Calculated properties

Experimentally, unstrained GaInO3 (β-Ga2O3 type, C2/m) has a band gap of 3.3 eV (approximate).
Task: estimate the PW91 result for GaInO₃ (R-3) (biaxially strained by +1.6% in the (0001) plane).
Answer: computed direct gap E_g,dir 1.537 eV

Task: estimate the HSE06@PBE result for ordered W₀.₅Mo₀.₅Te₂ (P-6m2).
Answer: computed direct gap E_g,dir 1.355 eV

Q: What does PBEsol give for antifluorite K₂Te (+3.6% shear deformation between [001] and [110])?
A: The computed direct gap E_g,dir is 1.849 eV.

In the lab, unstrained GaAs (cubic, F-43m) shows a band gap of 1.4 eV (298 K).
Task: estimate the vdW-DF-cx result for zinc-blende GaAs (F-43m) (+2% uniaxial strain parallel to [111]) (remark: doubtful: the gap is so narrow that the bands may be crossed or inverted).
Answer: computed direct gap E_g,dir 0.078 eV

Q: What does PW91 give for ordered Hf₀.₅Ti₀.₅O₂ (P2₁/m)?
A: The computed direct gap E_g,dir is 2.847 eV.

Q: What does HSE06@PBE give for PtSnS₃Se (P3m1) (ε_biax = +1.6% in the (0001) plane, all other strains zero)?
A: The computed direct gap E_g,dir is 1.796 eV.

Experimentally, SnO2 (P42/mnm) has a band gap of 3.6 eV (300 K, optical).
Task: estimate the HSE06 result for pyrite-type SnO₂.
Answer: computed direct gap E_g,dir 2.493 eV

Task: estimate the PBE result for Al₃AsSb₂ (Imm2) (biaxially strained by +1.6% in the (001) plane).
Answer: computed direct gap E_g,dir 1.159 eV

Q: What does mBJ give for chalcopyrite SnCdSb₂ (remark: doubtful: the gap is so narrow that the bands may be crossed or inverted)?
A: The computed direct gap E_g,dir is 0.076 eV.

When ZnSnO3 (R-3) at ambient pressure is measured, the band gap is 3.7 eV (powder, optical absorption).
Q: What does PBE0@PBE give for ZnSnO3 (C2/m) (at 3 GPa)?
A: The computed direct gap E_g,dir is 3.210 eV.

Q: What does GW (G0W0 from PBE) give for O3-NaCoO2 (R-3m)?
A: The computed direct gap E_g,dir is 1.936 eV.

Q: What does PBE+D3 give for K2CuSb (Cmcm)?
A: The computed direct gap E_g,dir is 1.265 eV.

When MgF2 (P42/mnm) is measured, the band gap is 12.2 eV.
Q: What does GW (G0W0 from PBE) give for rutile MgF2 (P42/mnm)?
A: The computed direct gap E_g,dir is 11.40 eV.

Q: What does HSE06@PBE give for Sr2PbMgNb2O9 (P-3m1) (at 5 GPa)?
A: The computed direct gap E_g,dir is 4.942 eV.

Task: estimate the PBE0@PBE result for ordered Sn₀.₂₅Ge₀.₂₅Si₀.₅O₂ (C2) (biaxially strained by +1% in the (010) plane).
Answer: computed direct gap E_g,dir 6.120 eV

In the lab, Ga0.75Al0.25N (alloy, P63mc) shows a band gap of 3.95 eV (film, 106 nm, 300 K, spectroscopic ellipsometry).
Task: estimate the HSE06@PBE result for ordered Ga₀.₇₅Al₀.₂₅N (Pm) (biaxially strained by -1.5% in the (001) plane).
Answer: computed direct gap E_g,dir 3.604 eV